Calculated properties

compound; symmetry; case; observed; functional; remark; calculated energy band gap [eV]
GeP (germanium phosphide); -; atomically thin sheet, parallel bilayer, P-on-P stacking; -; HISS; -; 1.90
RbLaS2; R-3m; -; RbLaS2 (R-3m): optical gap = 3.84 eV (at room temperature, from photoluminescence excitation spectra, on an Eu-doped single crystal); LDA (VWN); doubtful; 2.44
NaInSe₂; R3̄m; -; -; WC; -; 1.01
Mo2Pd3Au3; Pmmm; 1 + 1 superlattice; -; PBEsol+DMFT; -; 0.00
TiPt4; R-3m; -; -; HISS; -; 0.00
MgCdTeSe; Cm; 2/2 superlattice; -; HSE; -; 0.00
CaLiGa3; I-4m2; -; -; r²SCAN; -; 0.00
B1 yttrium nitride; -; -; band gap = 1.5 eV; HSE; -; 1.12
Ni₂Ga₂Al; P3̄m1; -; -; PBEsol+DMFT; -; 0.00
cubic barium stannate; Pm3̄m; -; band gap = 3.0 eV; r2SCAN+rVV10; -; 1.68
CsScTe2; R-3m; -; -; HSE; -; 1.60
RbAlAs; C2/m; -; -; B3PW91; -; 1.40
CrMoB; P4/mbm; 1 + 1 superlattice; -; HSE; -; 0.00
HfTiCu3; P4mm; 1 + 1 superlattice; -; r²SCAN; -; 0.00
Mg₂SnSiN₄; Pm; 2/2 superlattice; -; PBEsol+D3(BJ); -; 1.12
Ta₄W₂TiAl; P4/mmm; 2/2 superlattice; -; HSE; -; 0.00